First-principles data

At the HSE06+D3 level, Cr3Si-type Nb3Al shows a spin moment of Nb of 0.00 μB. At the DD-RSH-CAM with spin-orbit coupling level, LiBaB9O15 [R-3c, no. 167] (geometry optimized with r2SCAN) shows a calculated band gap of 10.35 eV. According to HSE06+D3, BiMn2O5 [Pbam, no. 55] has an isotropic shear modulus of 79.0 GPa, an isotropic Young's modulus of 203 GPa, an isotropic Poisson's ratio of 0.283, an elastic constant C11 of 172 GPa, an elastic constant C12 of 113 GPa and an elastic constant C13 of 92.5 GPa. At the B3LYP level, cotunnite-type SnCl2 (remark: it relaxed far from the starting structure) shows a calculated band gap of 4.36 eV. Measurements on it find a band gap of 3.9 eV (300 K, diffuse reflectance). According to revPBE, B20 RuGe [P213] has a lattice constant a of 4.912 Å. In experiments on it, a = 4.846 Å (FeSi type, x-ray diffraction). According to HSE06+D3, aragonite (CaCO3) has a formation energy of -2.41 eV per atom. In the lab, it shows a formation enthalpy of -1207.1 kJ/mol (aragonite). According to PBE0, Pb2V2O5(SeO3)2 [P-1, no. 2] (geometry optimized with r2SCAN) has a calculated band gap of 4.41 eV. Experimentally, Pb2V2O5(SeO3)2 (triclinic) has a band gap of 2.39 eV. According to evGW0, RbBa2P5O15 [Pc, no. 7] (geometry optimized with r2SCAN) has a calculated least direct gap of 9.19 eV. According to HSEsol, Ag2Mo2O7 [P-1] has a volume of 13.2 Å³ per atom. Measurements on it find a volume of 13.37 Å³/atom (diffraction). At the DFT-PBEsol level, Ca3Ga3TaSi2O14 [P321] shows a lattice constant a of 8.085 Å and a lattice constant c of 4.972 Å. When it is measured, a = 8.11, c = 4.983 Å (single crystal, single-crystal X-ray diffraction). According to DFT-HSE06, CaTiSiO5 [C2/c, no. 15] has a calculated least direct gap of 4.84 eV. According to DFT-PBE, Ga4SnSe7 [Pc] has a formation energy of -0.58 eV per atom. According to BLYP, GdScS3 [Pnma, no. 62] has a formation energy of -2.09 eV per atom. According to PBE+D3, Co2TiSi [Fm-3m, no. 225] has a lattice constant a of 5.683 Å. As measured, it has a = 5.744 Å (powder XRD). According to CAM-B3LYP, CsBa2SnS4Cl [P21/c] (on the r2SCAN+rVV10 structure) has a calculated least direct gap of 6.56 eV. At the rev-vdW-DF2 level, BaFeSi4O10 [P4/ncc, no. 130] shows a volume of 14.5 Å³ per atom. Experiment gives it a volume of 14.19 Å³/atom (diffraction). At the optB86b-vdW level, NdScO3 [Pnma, no. 62] shows a formation energy of -3.70 eV per atom. According to rev-vdW-DF2, CeB6 [Pm-3m, no. 221] has a formation energy of -0.52 eV per atom. When it is measured, the formation enthalpy is -81 kcal/mol (298 K). At the mTASK level, half-Heusler YNiSb (geometry optimized with r2SCAN) shows a calculated band gap of 0.59 eV. According to r²SCAN+D3, B1 RbCl has a volume of 35.3 Å³ per atom. Experiment gives it a volume of 35.60 Å³/atom (diffraction). According to optB88-vdW, TmAu2 [I4/mmm, no. 139] has a volume of 20.4 Å³ per atom. Measurements on it find a volume of 19.69 Å³/atom (diffraction). According to revPBE+D3, half-Heusler ZrNiSn [F-43m] has a bulk modulus of 134 GPa. At the DFT-HSE06 level, potassium red bronze (KMo3O9) shows a volume of 14.3 Å³ per atom. Experiment gives it a volume of 13.59 Å³/atom (diffraction). At the GLLB-SC level, alpha-CsCl [Pm-3m, no. 221] (lattice parameters and atomic positions from r2SCAN+rVV10) shows a calculated band gap of 9.42 eV. In experiments on CsCl (Pm-3m), the band gap is 8.3 eV. At the B3LYP level, spessartine garnet Mn3Al2Si3O12 shows an isotropic shear modulus of 89.4 GPa, an isotropic Young's modulus of 228 GPa, an isotropic Poisson's ratio of 0.274, an elastic constant C11 of 289 GPa, an elastic constant C12 of 108 GPa and an elastic constant C13 of 108 GPa. When it is measured, the shear modulus is 96.3 GPa (Brillouin scattering), the Poisson's ratio is 0.274 (garnet, 298 K, Hill average from single-crystal constants, resonance), the C11 is 309.5 GPa (spessartite, garnet, single crystal, 298 K, 95 mol% spessartite) and the C12 is 113.5 GPa (spessartite, garnet, single crystal, 298 K, 95 mol% spessartite). According to r²SCAN+D4, NaI [Fm-3m, no. 225] has a longitudinal speed of sound of 2.92 km/s, a transverse speed of sound of 1.68 km/s and a Debye temperature of 171 K. In experiments on it, the longitudinal speed of sound is 2.731 km/s (NaCl structure, polycrystal, derived from elastic constants and density, VRH average), the transverse speed of sound is 1.518 km/s (NaCl structure, polycrystal, derived from elastic constants and density, VRH average) and the Debye temperature is 164 K (rocksalt, calorimetric, low-temperature limit). At the HSE06+D3 level, SmNbO4 [C2/c, no. 15] (remark: of the electrons alone, at long wavelengths) shows a refractive index of 2.07 and a birefringence of 0.102. According to HSEsol, Eu2O2(SO4) [C2/c, no. 15] has a volume of 12.0 Å³ per atom. Experimentally, it has a volume of 12.36 Å³/atom (diffraction). At the QSGW level, TlHgCl3 [Pnma, no. 62] (lattice parameters and atomic positions from r2SCAN+rVV10) shows a calculated least direct gap of 5.07 eV. As measured, it has a band gap of 2.74 eV (single crystal, 292 K, optical absorption edge). At the AM05 level, L12 Ni3Al shows a longitudinal speed of sound of 6.59 km/s, a transverse speed of sound of 3.55 km/s and a Debye temperature of 522 K. In experiments on it, the Debye temperature is 360 K (X-ray diffraction). According to rev-vdW-DF2, LiH [Fm-3m] has an elastic constant C33 of 81.5 GPa, an elastic constant C44 of 49.7 GPa and an elastic constant C66 of 49.7 GPa. When LiH (Fm-3m) is measured, the C44 is 45.01 GPa (single crystal, 298 K, natural Li isotopes, adiabatic). According to HLE17, BaIn2O4 [P2_1/c, no. 14] (geometry optimized with r2SCAN) has a calculated band gap of 2.02 eV. Measurements on it find a band gap of 2.8 eV (monoclinic, powder, diffuse reflectance).